Computed values

* WMoIr2Co4 (space group Amm2): PET-OMat-S (machine-learned potential) cell volume per atom 12.8 Å³/atom
* orthorhombic Ca2CdMn2O7 (space group Cmcm): PBE+U cell volume per atom 11.6 Å³/atom
* trigonal GaIn2SeTe2 (space group P3m1), -4.5% biaxial strain in the (0001) plane: PET-OMAD-S (machine-learned potential) cell volume per atom 25.0 Å³/atom
* hexagonal AlGaO6Sc2 (space group P-6m2): DFT (PBEsol) cell volume per atom 10.6 Å³/atom
* hexagonal C2NbTa (space group P-6), +2.4% biaxial strain in the (0001) plane: PET-MAD-S 1.6 (machine-learned potential) cell volume per atom 12.7 Å³/atom
* SnSi2CGe2 (space group P3m1), -2% biaxial strain in the (0001) plane: r2SCAN+SOC cell volume per atom 18.8 Å³/atom
* hexagonal Mo3NbS8 (space group P-6m2), +0.75% uniaxial strain along [0001]: GFN1-xTB (tight binding) (remark: doubtful: it relaxed to a cell whose proportions differ from the given one's by over 8%) cell volume per atom 17.5 Å³/atom
* trigonal AlB2InN4 (space group P3m1): PET-OMat-S (machine-learned potential) cell volume per atom 9.4 Å³/atom
* Ta2WCN2 (space group Amm2), +2.4% biaxial strain in the (100) plane: DFT (PBEsol) cell volume per atom 11.0 Å³/atom
* orthorhombic AgLiTe (space group Pnma): PET-OMat-S (machine-learned potential) cell volume per atom 24.3 Å³/atom
* hexagonal Fe6GaSn (space group P-6m2), spins alternating (0001) planes: DFT (PBEsol) cell volume per atom 12.3 Å³/atom
* hexagonal AlScSi (space group P-6m2): PET-OMat-S (machine-learned potential) cell volume per atom 17.8 Å³/atom
* trigonal CMo2P3Ru2 (space group P3m1), +2.25% biaxial strain in the (0001) plane: PET-MAD-S 1.6 (machine-learned potential) cell volume per atom 13.4 Å³/atom
* alpha-SnO (space group P4/nmm), -1.5% biaxial strain in the (001) plane: rev-vdW-DF2 cell volume per atom 17.6 Å³/atom; vs observed: unstrained SnO (P4/nmm): volume 18.13 Å³/atom (296 K, diffraction)
* tetragonal lanthanum orthotantalate (space group P-4m2): r2SCAN meta-GGA cell volume per atom 12.5 Å³/atom; vs observed: LaTaO4 (Cmc21): volume 13.70 Å³/atom (diffraction)
* trigonal CdSe4Y2 (space group P3m1), at 1 GPa: revTPSS cell volume per atom 33.0 Å³/atom
* rhombohedral CdCo2MgO4 (space group R3m): PET-OMat-S (machine-learned potential) cell volume per atom 13.4 Å³/atom
* tetragonal Ag2NiRu (space group P4/mmm): DFT (PBE) cell volume per atom 15.1 Å³/atom
* WC-type vanadium(III) nitride, +2% uniaxial strain along [1-100]: SevenNet-l3i5 (machine-learned potential) cell volume per atom 8.7 Å³/atom; vs observed: unstrained VN (Fm-3m): volume 8.77 Å³/atom (diffraction)
* trigonal O9ReW2 (space group P-3m1), +0.8% biaxial strain in the (0001) plane: DFT (PBEsol) cell volume per atom 13.7 Å³/atom
* tetragonal Pb2SeTe (space group P4/mmm), P2/m order with 67% unlike pairs: GFN1-xTB (tight binding) cell volume per atom 28.3 Å³/atom
* cubic Co4CrTi (space group F-43m): DFT (PBE) cell volume per atom 12.2 Å³/atom
* orthorhombic HfO8SiZr2 (space group Pmm2): DFT (PBE) cell volume per atom 11.0 Å³/atom
* tetragonal O9Pb3Ru2Sn (space group P4/mmm), +4.5% biaxial strain in the (001) plane: PET-OMat-S (machine-learned potential) cell volume per atom 13.8 Å³/atom